DFT results

PET-OMat-S (machine-learned potential) predicts that Hg2SnSe2Te in I4/mmm has a volume of 27.5 Å³/atom.
Experimentally, HfGeO4 (I41/a) has a bulk modulus of 242 GPa (high-pressure angle-dispersive powder X-ray diffraction). r²SCAN gives tetragonal HfGeO4 in P-421m, tetragonal a bulk modulus of 235 GPa.
PBEsol predicts that monoclinic Hf2CuAl3 in Cm, monoclinic ((001) plane strained biaxially by -2%) has a lattice constant a of 9.513 Å, a lattice constant b of 4.204 Å, a lattice constant c of 6.246 Å, a density of 8.562 g/cm³, a mean distance to the nearest neighbour of 2.566 Å and a shortest distance from Al to its first shell of neighbours of 2.395 Å.
PET-OMat-S (machine-learned potential) gives LuMnNi4In2 in R-3m a shear modulus (Hill average) of 27.88 GPa, a Young's modulus (Hill average) of 77.28 GPa, an elastic constant C11 of 192.7 GPa, an elastic constant C12 of 92.80 GPa, an elastic constant C13 of 75.11 GPa and an elastic constant C33 of 154.2 GPa.
PBEsol gives trigonal Nb2VN3 in P-3m1, trigonal (6 GPa) a volume of 9.7 Å³/atom.
PET-OMat-S (machine-learned potential) predicts that orthorhombic CsRbFe4As4 in Cmmm, orthorhombic ((100) plane strained biaxially by -1.2%) has a volume of 21.4 Å³/atom.
rigid-ion Morse (force field) gives tetragonal BaTiO3 in P4mm, tetragonal ((100) plane strained biaxially by -1%) (remark: doubtful) an energy relative to the unstrained cell of 1.718 meV/atom and a mean in-plane stress, positive in tension of -2.177 GPa.
MACE-MPA-0 (machine-learned potential) gives monoclinic Fe3Ir3AsP2 in Pm, monoclinic a formation energy of -0.24 eV/atom.
Measurements on MnSi (P213) find a saturation moment per atom of 0.2 μB (below Curie temperature). WC gives B20 MnSi a net magnetic moment of 0.46 μB/atom.
PBE gives PtCoNi6 in P4/mmm (remark: doubtful: it includes the strain energy of another functional's geometry) a formation energy of -0.01 eV/atom.
Measurements on unstrained GaP (F-43m) find a Poisson's ratio of 0.31 (single crystal), a longitudinal speed of sound of 6.32 km/s (298 K) and a transverse speed of sound of 3.75 km/s. Measurements on unstrained GaP (zincblende, F-43m) find a Debye temperature of 445 K. PBE+D4 gives hexagonal GaP in P63mc, hexagonal (lattice fixed to that of InP) (remark: doubtful) an elastic constant C44 of 29.81 GPa, a Poisson's ratio (Hill average) of -0.059, a longitudinal speed of sound in a polycrystal of 4.120 km/s, a transverse speed of sound in a polycrystal of 2.993 km/s and an elastic Debye temperature of 325.7 K.
PBE gives rhombohedral ZrHf4N5 in R-3m, rhombohedral a density of 12.36 g/cm³, a mean distance to the nearest neighbour of 2.261 Å, a lattice constant a of 3.215 Å, a lattice constant c of 39.41 Å and a mean distance from the Hf site to its 6 nearest neighbours of 2.264 Å.
EAM (force field) predicts that cubic TaCoW2 in F-43m, cubic (+3% biaxial strain in (001), no Poisson relaxation) (remark: not the ground state) has an energy relative to the unstrained cell of 38.03 meV/atom and a mean in-plane stress, positive in tension of 12.68 GPa.
r²SCAN predicts that tetragonal Ca2SnPI3 in P4/mmm, tetragonal has a density of 4.232 g/cm³, a mean distance to the nearest neighbour of 3.095 Å, a lattice constant a of 6.224 Å, a lattice constant c of 6.183 Å and a mean distance from the I site to its 4 nearest neighbours of 3.105 Å.
r²SCAN predicts that monoclinic ScGa2AlO6 in Cm, monoclinic (remark: doubtful) has a hole mass (harmonic mean over directions) of 5.028 m_e.
PBE predicts that β-Si3N4 ((0001) plane strained biaxially by +1.5%) has an energy relative to the unstrained cell of 8.032 meV/atom and a mean in-plane stress, positive in tension of 7.924 GPa.